{"compound": "AlB2-type ScB₂", "method": "optB88-vdW", "atomic volume [A^3/atom]": 10, "experiment": "volume = 10.08 Å³/atom (diffraction)"}
{"compound": "MgBr₂", "space_group": "P3̄m1, trigonal", "method": "HSE06", "theoretical minimum direct energy gap [eV]": 5.77, "experiment": "band gap = 8.2 eV"}
{"compound": "KLuW2O8", "space_group": "C2/c", "method": "LAK", "E_form [eV per atom]": -2.8}
{"compound": "HoAu₃", "space_group": "Pmmn, orthorhombic", "method": "PBE0", "E_form [eV per atom]": -0.7}
{"compound": "YAg₂", "space_group": "I4/mmm, tetragonal", "method": "HSEsol", "E_form [eV per atom]": -0.3, "experiment": "formation enthalpy = -79.8 kJ/mol (high-temperature direct synthesis calorimetry)"}
{"compound": "Ca10Ge16B6O51", "space_group": "Pba2", "system": "on the r2SCAN structure", "method": "r²SCAN with independent particles and HSE06's gap, where absorption reaches 1 per μm", "remark": "by direct transitions alone, 0.47 eV above the indirect gap", "theoretical opt. band gap [eV]": 5.43}
{"compound": "orthorhombic Ag₈SiS₆", "method": "r²SCAN", "remark": "it relaxed far from the starting structure", "cell parameter a [Å]": 15.077, "unit-cell parameter b [Å]": 7.451, "cell length c [Å]": 10.579, "experiment": "a = 15.024, b = 7.428, c = 10.533 Å (diffraction, on the paper's own axes)"}
{"compound": "CeN", "space_group": "Fm-3m", "method": "PBEsol", "spin magnetic moment μ_S on the cerium atom [μ_B]": 0.00}